Ni2In-type Mg2Sn [P63/mmc] was studied in DFT-PBEsol, where its volume equals 22 Å³ per atom. In experiments on Mg2Sn (Fm-3m), the volume is 25.80 Å³/atom (diffraction).
defect chalcopyrite zinc gallium selenide was studied in DFT-PBEsol, where its volume equals 24 Å³ per atom.